{"formula": "monoclinic BIT", "xc": "r2SCAN+U", "modulus of rigidity [GPa]": 55, "Young's modulus [GPa]": 136}
{"formula": "thallous tetrafluoroborate", "sg": "Pnma, orthorhombic", "xc": "r2SCAN+rVV10", "modulus of rigidity [GPa]": 6, "Young's modulus [GPa]": 18}
{"formula": "KMgP", "sg": "P4/nmm, tetragonal", "xc": "r2SCAN+rVV10", "modulus of rigidity [GPa]": 22, "Young's modulus [GPa]": 56}
{"formula": "W2Re4CN", "sg": "P-6m2", "xc": "DFT-PBEsol", "modulus of rigidity [GPa]": 203, "Young's modulus [GPa]": 520}
{"formula": "ordered WSe1.25S0.75", "sg": "R3m, rhombohedral", "xc": "r2SCAN+rVV10", "modulus of rigidity [GPa]": 38, "Young's modulus [GPa]": 93}
{"formula": "Pb2TiVO6", "sg": "Pmm2", "xc": "r2SCAN+U", "modulus of rigidity [GPa]": 46, "Young's modulus [GPa]": 114}
{"formula": "Li5Pd4Pt", "sg": "P4/m, tetragonal", "xc": "DFT-r2SCAN", "modulus of rigidity [GPa]": 31, "Young's modulus [GPa]": 82}
{"formula": "VTc4Si3", "sg": "I4/mcm, tetragonal", "xc": "DFT-r2SCAN", "modulus of rigidity [GPa]": 120, "Young's modulus [GPa]": 314}
{"formula": "Cs2SnCl4", "sg": "Fmm2", "xc": "r2SCAN+rVV10", "modulus of rigidity [GPa]": 5, "Young's modulus [GPa]": 13}
{"formula": "V3S5", "sg": "C2/m, monoclinic", "xc": "DFT-r2SCAN", "modulus of rigidity [GPa]": 30, "Young's modulus [GPa]": 72}
{"formula": "TiMoRe2", "sg": "Fm-3m", "xc": "DFT-r2SCAN", "modulus of rigidity [GPa]": 147, "Young's modulus [GPa]": 377}
{"formula": "DyAl2C2", "sg": "P-3m1, trigonal", "xc": "DFT-r2SCAN", "modulus of rigidity [GPa]": 132, "Young's modulus [GPa]": 311}
{"formula": "SnAsP", "sg": "Pbam, orthorhombic", "xc": "r2SCAN+rVV10", "modulus of rigidity [GPa]": 17, "Young's modulus [GPa]": 43}
{"formula": "YScTe2", "sg": "R-3m, rhombohedral", "xc": "DFT-r2SCAN", "modulus of rigidity [GPa]": 29, "Young's modulus [GPa]": 75}
{"formula": "Lu3BiMo2O12", "sg": "P2", "xc": "r2SCAN+U", "modulus of rigidity [GPa]": 74, "Young's modulus [GPa]": 193}
{"formula": "BaZnBr4", "sg": "Pnna, orthorhombic", "xc": "DFT-r2SCAN", "modulus of rigidity [GPa]": 9, "Young's modulus [GPa]": 24}
{"formula": "InGa2S3", "sg": "Pnnm, orthorhombic", "xc": "r2SCAN+rVV10", "modulus of rigidity [GPa]": 22, "Young's modulus [GPa]": 54}
{"formula": "Ga4SnSb2Te", "sg": "I-42m, tetragonal", "xc": "r2SCAN+rVV10", "modulus of rigidity [GPa]": 30, "Young's modulus [GPa]": 76}
{"formula": "Pt2AuIn3Sn3", "sg": "P3m1, trigonal", "xc": "r2SCAN+rVV10", "modulus of rigidity [GPa]": 30, "Young's modulus [GPa]": 81}
{"formula": "wurtzite boron monoarsenide", "xc": "r2SCAN+rVV10", "modulus of rigidity [GPa]": 140, "Young's modulus [GPa]": 316, "experiment": "BAs (cubic, F-43m): Young's modulus = 388 GPa (single crystal); BAs (zinc blende, F-43m): shear modulus = 128 GPa (single crystal, from measured elastic constants)"}
{"formula": "Zr3MnFe8", "sg": "R3m", "xc": "DFT-r2SCAN", "modulus of rigidity [GPa]": 85, "Young's modulus [GPa]": 212}
{"formula": "PdAuH", "sg": "P4/mmm, tetragonal", "xc": "DFT-r2SCAN", "modulus of rigidity [GPa]": 21, "Young's modulus [GPa]": 62}
{"formula": "Sc2CBr", "sg": "R-3m, rhombohedral", "xc": "DFT-r2SCAN", "modulus of rigidity [GPa]": 62, "Young's modulus [GPa]": 150}
{"formula": "Mo5B6", "sg": "Cmmm, orthorhombic", "xc": "DFT-r2SCAN", "modulus of rigidity [GPa]": 204, "Young's modulus [GPa]": 505}
{"formula": "Sr4Ti4N7", "sg": "P-42m, tetragonal", "xc": "DFT-r2SCAN", "modulus of rigidity [GPa]": 44, "Young's modulus [GPa]": 117}
{"formula": "Au3SbS3", "sg": "R3c", "xc": "r2SCAN+rVV10", "modulus of rigidity [GPa]": 17, "Young's modulus [GPa]": 45}
{"formula": "PF3·2HF", "sg": "P1", "xc": "r2SCAN+rVV10", "modulus of rigidity [GPa]": 5, "Young's modulus [GPa]": 13}
{"formula": "IrTe3", "sg": "Pnnm, orthorhombic", "xc": "r2SCAN+rVV10", "modulus of rigidity [GPa]": 44, "Young's modulus [GPa]": 111}
{"formula": "Na2BiSbSe4", "sg": "C2", "xc": "DFT-r2SCAN", "modulus of rigidity [GPa]": 16, "Young's modulus [GPa]": 39}
{"formula": "Hf3Ti2SnB8", "sg": "P-6m2, hexagonal", "xc": "DFT-r2SCAN", "modulus of rigidity [GPa]": 188, "Young's modulus [GPa]": 436}
{"formula": "CuNi4O5", "sg": "C2/m, monoclinic", "xc": "r2SCAN+U+rVV10", "modulus of rigidity [GPa]": 95, "Young's modulus [GPa]": 248}
{"formula": "La4Ga6O15", "sg": "Ima2, orthorhombic", "xc": "DFT-r2SCAN", "modulus of rigidity [GPa]": 51, "Young's modulus [GPa]": 135}